Computed values

When BeHgS2 (beryllium mercury sulfide) (space group Pmc2_1, #26) is calculated with r2SCANh, the theoretical bandgap is 2.13 eV.

When ScZn2Sb (scandium zinc antimonide) (space group I4/mmm, #139) is calculated with rev-vdW-DF2, the D(E) averaged from about 0.2 eV below to about 0.2 eV above EF is 0.585 states/eV per atom and the average band velocity magnitude at EF is 5.700 10⁵ m/s.

We ran PET-OMat-S (machine-learned potential) on HfSe (hafnium selenide) (space group I4_1md, #109) (on the lattice of HfS) (remark: without LO-TO splitting) and found that its highest optical phonon frequency at Γ is 276 1/cm.

We ran PBEsol on Y4HfZrN6 (yttrium hafnium zirconium nitride) (space group C2/m, #12) and found that its lowest zone-center optical phonon frequency (negative if imaginary) is 126.9 1/cm.

We ran SCAN on AgAu2TeSe3Br (space group Cm) (remark: doubtful: it includes the strain energy of another functional's geometry) and found that its formation energy from the elements is -0.06 eV atom⁻¹.

We ran r2SCAN on Sr2CaInC (space group P4/mmm) and found that its formation energy from the elements is 0.04 eV atom⁻¹.

We ran r2SCAN on BiTaO4 (bismuth tantalum oxide) (space group C2/c, #15) and found that its average volume per atom is 13.2 Å³ per atom. As measured, BiTaO4 (Pnna) has a volume of 13.72 Å³/atom (diffraction).

When Cs2AgNbSe4 (space group Fddd) is calculated with PBEsol, the formation energy from the elements is -0.94 eV atom⁻¹.

When VNbMoP3 (vanadium niobium molybdenum phosphide) (space group R3, #146) (+0.8% biaxial strain in the (0001) plane) is calculated with r2SCAN, the theoretical bandgap is 0.00 eV.

We ran PET-MAD-S 1.6 (machine-learned potential) on CsYTe2 (cesium yttrium telluride) (space group P6_3/mmc, #194) and found that its lowest zone-center optical phonon frequency (negative if imaginary) is 29.50 1/cm, its κl,avg (300 K) is 2.122 W/(m·K), its κL perpendicular to c at room temperature is 2.473 W/(m·K), its c-axis κ_lat at room temperature is 1.420 W/(m·K) and its orientation-averaged phonon thermal conductivity at room temperature for isotopically pure material is 2.131 W/(m·K).

When Mg3N2 (magnesium nitride) (space group P6_3/mmc, #194) (-1.5% biaxial strain in the (0001) plane) is calculated with r2SCAN, the strain energy per atom is 5.394 meV/atom and the average in-plane stress (tensile positive) is -4.750 GPa.

When CdGa2Se2Te2 (space group C2, #5) is calculated with PBEsol+D3(BJ), the theoretical bandgap is 1.05 eV.